TiSSe (space group P3m1) (at the lattice parameters of HfSSe) was studied in rev-vdW-DF2, where its bulk modulus equals 16 GPa.

Within GFN1-xTB (tight binding), Al3PAs2 (space group Imm2) (remark: without LO-TO splitting) is found to have an ω_max(Γ) of 404 cm-1.

Within PBEsol, B2 MnRh (-1% (001) biaxial strain) is found to have a crystal density of 9.910 g cm⁻³, a mean nearest-neighbor separation of 2.581 Å, a shortest Rh–neighbor distance in the first coordination shell of 2.581 Å, a maximum first-shell bond length around rhodium of 2.581 Å and an out-of-plane strain normal to (001) of 1.201 %.

TiVO4 (space group I-4m2) was studied in PBE (remark: doubtful: it includes the strain energy of another functional's geometry), where its enthalpy of formation equals -2.6 eV atom⁻¹.

Ga2NP (space group R3m) was studied in PET-MAD-S 1.6 (machine-learned potential), where its enthalpy of formation equals -0.3 eV atom⁻¹.

Within PBE, MgZr2O5 (space group Cmcm) is found to have a calculated lowest direct band-gap energy E_dir of 4.482 eV.

copper(II) sulfate (CuSO4) (space group F-43m) was studied in PBE, where its enthalpy of formation equals -0.9 eV atom⁻¹. In the lab, CuSO4 (Pnma) shows a formation enthalpy of -184 kcal/mol, or -1.3298 eV/atom (298 K, anhydrous crystalline).

Within PBE, Cu6SeS5 (space group P3m1) (+4.5% shear strain between [0001] and [1-100]) is found to have an electronic DOS in a window of about ±0.4 eV centered on the Fermi energy of 0.320 states/eV per atom.

LiBiO3 (space group R-3c) was studied in MACE-MPA-0 (machine-learned potential), where its bulk modulus equals 105 GPa.

Within PBEsol, TiRh (space group P4/mmm) (-2% (110) biaxial strain) is found to have an electronic DOS in a window of about ±0.2 eV centered on the Fermi energy of 1.255 states/eV per atom and a mean Fermi speed of 3.500 10⁵ m/s.

Within PBE, CsCl-type CsI (space group Pm-3m) is found to have a cell volume per atom of 51 Å3/atom. Experiment gives it a volume of 47.62 Å³/atom (diffraction).

marcasite-type ruthenium diarsenide was studied in PET-OMAD-S (machine-learned potential), where its cell volume per atom equals 17 Å3/atom. In the lab, it shows a volume of 16.61 Å³/atom (diffraction).

Within PBEsol, CsCd4As3 (space group R-3m) is found to have a cell volume per atom of 27 Å3/atom. When CsCd4As3 (P4/mmm) is measured, the volume is 27.29 Å³/atom (200 K, diffraction).

Within PET-OMat-S (machine-learned potential), TaMoN2 (space group P-6) is found to have an enthalpy of formation of -0.8 eV atom⁻¹.

Mn6O11F (space group Amm2) was studied in PBE+U, where its calculated gap between occupied and unoccupied bands at the sampled k-points (may overestimate the band gap, reported as 0 below 0.1 eV) equals 0.00 eV.

LaLuGa2O6 (space group I-42m) was studied in SevenNet-l3i5 (machine-learned potential), where its cell volume per atom equals 11 Å3/atom.

Within PBE, Ta2WSi6 (space group C222) is found to have a cell volume per atom of 14 Å3/atom.

Within PBE, Mn2PBr (space group P-6m2) is found to have a net magnetic moment μ of 1.5 μB per atom.

Ta2NbWO8 (space group P-1) was studied in PBE, where its electronic DOS in a window of about ±0.4 eV centered on the Fermi energy equals 0.427 states/eV per atom.

Within PBE0@PBE, a 2D sheet of WSeTe (-1% equibiaxial in-plane strain) (remark: doubtful) is found to have a VBM depth below vacuum of 5.9 eV.

Within r2SCAN+rVV10, TiPtS2Se2 (space group P-3m1) (+2% biaxial strain in the (0001) plane) is found to have a calculated band gap of 0.0 eV.

Within r2SCAN, MgIn2GeO6 (space group P-6m2) (remark: doubtful: it includes the strain energy of another functional's geometry) is found to have an enthalpy of formation of -1.9 eV atom⁻¹.

Within PBEsol, Hf2MoSi6 (space group I4/mmm) is found to have an electronic DOS in a window of about ±0.2 eV centered on the Fermi energy of 0.365 states/eV per atom.

Within PBEsol, Pb2Si3C3Sn2 (space group R3m) (at 4 GPa) is found to have a calculated band gap of 0.0 eV.